PET-OMat-S (machine-learned potential) predicts that hexagonal Ni2In [P63/mmc] has an average volume per atom of 14 Å3/atom. Measurements on it find a volume of 13.56 Å³/atom (diffraction).

vdW-DF predicts that TiAl2SrO6 [No. 155] (6 GPa) has an average volume per atom of 10 Å3/atom.

PET-OMat-S (machine-learned potential) predicts that VTiSi4 [No. 38] has an average volume per atom of 14 Å3/atom.

DFT-PBE gives MoHfN2 [No. 164] ((0001) plane strained biaxially by -3%) an average volume per atom of 11 Å3/atom.

DFT-PBE predicts that Cd3ZnTe4 [P-43m] has an average volume per atom of 34 Å3/atom.

SevenNet-l3i5 (machine-learned potential) gives Bi4Ni3 [No. 12] ((001) plane strained biaxially by +2%) an average volume per atom of 21 Å3/atom.

optB86b-vdW predicts that cubic lanthanum aluminum oxide [No. 221] ((001) plane strained biaxially by +1%) has an average volume per atom of 11 Å3/atom. Experiment gives unstrained LaAlO3 (Pm-3m) a volume of 11.08 Å³/atom (diffraction).

DFT-PBEsol gives iron(III) phosphate-II (without spin polarization) an average volume per atom of 10 Å3/atom. In the lab, FePO4 (P3121) shows a volume of 13.73 Å³/atom (diffraction).

PET-OMat-S (machine-learned potential) predicts that WMo [Amm2] (+0.75% uniaxial strain along [010]) has an average volume per atom of 16 Å3/atom.

DFT-PBE predicts that Nb3HfO8 [No. 47] has an average volume per atom of 12 Å3/atom.

PET-OMAD-S (machine-learned potential) predicts that AgNb [No. 221] has an average volume per atom of 17 Å3/atom.

PBE+D3(BJ) gives AlGaNAs [No. 25] an average volume per atom of 16 Å3/atom.

DFT-r2SCAN gives barium zinc fluoride [No. 36] an average volume per atom of 15 Å3/atom. Experiment gives it a volume of 14.85 Å³/atom (295 K, diffraction).

DFT-PBEsol gives NbSi2C3 [No. 119] (-1% uniaxial strain parallel to [001]) an average volume per atom of 12 Å3/atom.

GFN1-xTB (tight binding) gives Ga3P2As [Imm2] an average volume per atom of 23 Å3/atom.

DFT-r2SCAN predicts that Nb5C2N3 [No. 166] has an average volume per atom of 11 Å3/atom.